DFT results

CAM-B3LYP gives barite-type barium chromate (r2SCAN-optimized structure) a calculated Eg^dir of 7.59 eV. When BaCrO4 (Pnma) is measured, the band gap is 2.63 eV (powder, UV-visible diffuse reflectance). HISS gives demicheleite-(Br) (BiSBr) [Pnma] (on the r2SCAN+rVV10 structure) a calculated Eg^dir of 3.13 eV. As measured, BiSBr (Pnma) has a smallest direct gap of 2.25 eV (nanostructure, optical absorption). r2SCAN0 predicts that hexagonal InGaO3 [P63/mmc] has a calculated Eg^dir of 4.84 eV. Experimentally, InGaO3 (β-Ga2O3 type, C2/m) has a band gap of 3.3 eV (approximate). DD-RSH-CAM gives trigonal tellurium (r2SCAN+rVV10 optimized structure) a calculated Eg^dir of 0.44 eV. Experiment gives it a band gap of 0.33 eV (298 K). B3LYP predicts that calcium carbide (CaC2) [#139] has a calculated Eg^dir of 4.38 eV. HSE06 hybrid DFT gives Nb3Se5Cl7 [#11] (remark: it relaxed far from the starting structure) a calculated Eg^dir of 2.26 eV. When Nb3Se5Cl7 (P21/m) is measured, the band gap is 1.49 eV (monoclinic, 300 K). CAM-B3LYP gives TaTlS3 [#62] (r2SCAN-optimized structure) a calculated Eg^dir of 3.67 eV. Experiment gives it an optical gap of 0.78 eV (at an unstated temperature). LC-ωPBE gives InSmBa2Se5 [#36] (r2SCAN+rVV10 optimized structure) (remark: 4f levels left out) a calculated Eg^dir of 6.54 eV. HSE06+D3 predicts that antifluorite potassium sulfide has a calculated Eg^dir of 3.76 eV. vdW-DF3-opt2 predicts that GdNO5H2 [#4] has a calculated Eg^dir of 3.35 eV. vdW-DF-cx predicts that P-phase sodium niobate [#57] has a calculated Eg^dir of 2.34 eV. Experimentally, NaNbO3 (Pbcm) has a smallest direct gap of 4.45 eV (295 K, spectroscopic ellipsometry). r2SCAN0 gives demicheleite-(I) (bismuth sulfoiodide) a calculated Eg^dir of 3.50 eV. Experiment gives BiSI (Pnma) a smallest direct gap of 1.63 eV (room-temperature photoluminescence peak).